| Crystal | Symmetry | System | Theory | Result | experimental value |
|---|---|---|---|---|---|
| HfO6SiSr2 | Fm-3m, No. 225 | - | MACE-MPA-0 (machine-learned potential) | incompressibility 187 GPa | - |
| KTaO3 | Pnma | - | LDA | formation energy from the elements -2.9 eV atom⁻¹ | KTaO3 (perovskite, Pm-3m): formation enthalpy -1408 kJ/mol (powder, calorimetry) |
| Fe4O7Sr | C2/c, No. 15 | - | PBE+U | net magnetic moment μ 0.0 Bohr magnetons per atom | - |
| O4SiZr | P-4m2, No. 115 | - | PBEsol | formation energy from the elements -2.7 eV atom⁻¹ | O4SiZr (phase not stated): formation enthalpy -484 kcal/mol (298 K) |
| AsGa | P63/mmc, No. 194 | - | r2SCAN | DOS near E_F (about ±0.2 eV) 0.409 states/eV per atom; Fermi velocity averaged over the Fermi surface 8.490 10⁵ m/s | - |
| HfV | P-6m2 | - | PBE | DOS near E_F (about ±0.2 eV) 1.399 states/eV per atom; Fermi velocity averaged over the Fermi surface 2.413 10⁵ m/s; spin polarisation near the Fermi level 48.06 %; maximum local spin moment 0.950 μB | - |
| Ag2CoCu | Ama2, No. 40 | -2% axial strain in the [010] direction | PBEsol | volume per atom 14 Å^3/atom | - |
| B2CoFe2Mn | Cm, No. 8 | - | PBEsol | net magnetic moment μ 0.8 Bohr magnetons per atom | - |
| GaAl3O6 | R3 | +0.75% biaxial strain in the (11-20) plane | PBEsol | electron effective mass 0.37 m_0 | - |
| Pr3ZnC | Pm-3m | - | PBE | DOS near E_F (about ±0.2 eV) 4.118 states/eV per atom; spin polarisation near the Fermi level 75.01 %; maximum local spin moment 1.941 μB | - |
| Fe4Co3Ni | Im-3m | +1% uniaxial strain along [111] | PET-OMat-S (machine-learned potential) | volume per atom 12 Å^3/atom | - |
| GeSi3 | Cm, No. 8 | +1% [100] uniaxial strain, lateral dimensions fixed | SevenNet-l3i5 (machine-learned potential) | ΔE vs. the undeformed cell 0.968 meV atom⁻¹; uniaxial stress (tension positive) 1.446 GPa | - |
| GeSi3O8 | C2 | -0.8% uniaxial strain along [100] | rigid-ion Morse (force field) | ΔE vs. the undeformed cell 0.130 meV atom⁻¹; uniaxial stress (tension positive) -0.351 GPa | - |
| Ga2La | P6/mmm, No. 191 | using the LaCu2 cell parameters | PBE | DOS near E_F (about ±0.2 eV) 0.603 states/eV per atom; Fermi velocity averaged over the Fermi surface 4.532 10⁵ m/s | - |
| HfZr3S8 | P-4m2 | - | HSE06@PBE | theoretical minimum direct band gap 1.884 eV | - |
| HT-CoLiO2 | - | (11-20) biaxial strain, ε = -1% | PBEsol | c-axis lattice parameter 13.66 angstrom; ρ 5.226 g/cm^3; mean distance to the closest neighbouring atom 1.936 angstrom; shortest Co–neighbor distance in the first coordination shell 1.898 angstrom; largest Co–ligand distance in the first coordination shell 1.906 angstrom; perpendicular strain ε_⊥ along the (11-20) normal 0.526 % | unstrained CoLiO2 (R-3m): a = 2.816, c = 14.08 Å (powder X-ray diffraction), density 5.1 g/cm³ |